mBEEF run on CdAgY2 [P4/mmm], +1.2% equibiaxial strain in (001) (remark: doubtful) finished: elastic strain energy = 2.238 meV atom⁻¹
PBEsol run on Hg2Cd2Te3S [P1], uniaxially strained by -3% along [001] (remark: doubtful: it relaxed to a cell whose proportions differ from the given one's by over 8%) finished: average volume per atom = 31.7 Å³ per atom
r²SCAN run on Sn2Mo [Fddd] finished: average volume per atom = 20.9 Å³ per atom
r²SCAN+D3(BJ) run on YBrClI [P-1], uniaxially strained by -0.5% along [010] finished: average volume per atom = 30.5 Å³ per atom
GFN1-xTB (tight binding) run on Ti2V2C3 [R3m], +2% biaxial strain in the (0001) plane finished: elastic strain energy = 8.877 meV atom⁻¹, mean in-plane stress σ∥ (positive = tensile) = 5.389 GPa
optB88-vdW run on SnWZrS6 [Cm] (remark: doubtful) finished: electronic density of states near the Fermi level (within about 0.2 eV) = 0.356 states/eV per atom
PBEsol run on Rb2MnFeC6N6 [Fm-3m], +0.5% uniaxial strain along [111] finished: a-axis lattice constant = 9.893 Å, ρ = 3.004 g/cm3, mean distance to the closest neighbouring atom = 1.561 Å, shortest Mn–neighbor distance in the first coordination shell = 1.906 Å, longest Mn–X distance (X = first-shell neighbor) = 1.906 Å, mean lateral strain ε_lat = -0.239 %
r²SCAN+D3(BJ) run on VRbOCl4 [C2] finished: calculated energy band gap = 1.50 eV
vdW-DF-C09 run on CaCoNiPb2 [P42/mmc] finished: net magnetization = 0.22 μB/atom
r²SCAN run on CaYPTe [R3m] finished: directionally averaged hole effective mass (harmonic mean) = 0.283 m_e, polycrystalline shear modulus in the Voigt-Reuss-Hill approximation = 40.80 GPa, isotropic Young's modulus in the Voigt–Reuss–Hill (VRH) scheme = 99.49 GPa, C11 = 114.6 GPa, C12 = 29.72 GPa
RS-DDH run on NbNa3S2Se2 [Cmm2], with the lattice vectors of Ag3NbS2Se2 finished: calculated direct band gap = 4.217 eV
PBEsol+SOC run on UCu2Si2 [P4/nmm] finished: net magnetization = 0.36 μB/atom [measured: UCu2Si2 (I4/mmm): saturation moment per atom 0.31 μB (single crystal, 4.2 K, magnetisation)]
PBEsol run on InSbTe2 [P4/mmm] (remark: without LO-TO splitting) finished: top zone-centre optical mode = 115 cm^-1
r²SCAN run on Sn5Zn2Se3Te4 [Imm2] finished: electronic density of states near the Fermi level (within about 0.4 eV) = 0.151 states/eV per atom
PET-OMAD-S (machine-learned potential) run on Ni3AgIn4 [P4/mmm], P4/mmm order with 33% unlike pairs finished: average volume per atom = 16.0 Å³ per atom
r²SCAN+rVV10 run on TiSnSe2Te2 [P3m1], external pressure of 1.5 GPa finished: a-axis lattice constant = 3.796 Å, c-axis lattice parameter = 12.60 Å, ρ = 6.122 g/cm3, mean distance to the closest neighbouring atom = 2.703 Å, average distance from the Sn site to its 6 nearest neighbors = 2.793 Å
vdW-DF2 run on GaFeLa2C [P4/mmm] finished: average volume per atom = 23.0 Å³ per atom
r²SCAN+rVV10 run on Sn2VS4Se2 [C2/m] finished: net magnetization = 0.12 μB/atom
r²SCAN run on Ni4Zr3Sb2As2 [I-42m] finished: a-axis lattice constant = 5.997 Å, c-axis lattice parameter = 11.48 Å, ρ = 7.254 g/cm3, mean distance to the closest neighbouring atom = 2.526 Å
MACE-MPA-0 (machine-learned potential) run on Mo5Ta2 [C2/m] (remark: without LO-TO splitting) finished: top zone-centre optical mode = 239 cm^-1
r²SCAN run on Ni5Rh7 [Pmm2] finished: net magnetization = 0.69 μB/atom
PBEsol run on AgTl3H4 [Imm2] finished: average volume per atom = 16.5 Å³ per atom
r²SCAN+SOC run on AgCu2Sn3S8 [R-3m], with the lattice vectors of Ti3Cu2AgS8 finished: electronic density of states near the Fermi level (within about 0.4 eV) = 0.278 states/eV per atom
r²SCAN run on Sn2Ge3SSe4 [R3m], +2.4% equibiaxial strain in (10-10) finished: average volume per atom = 25.6 Å³ per atom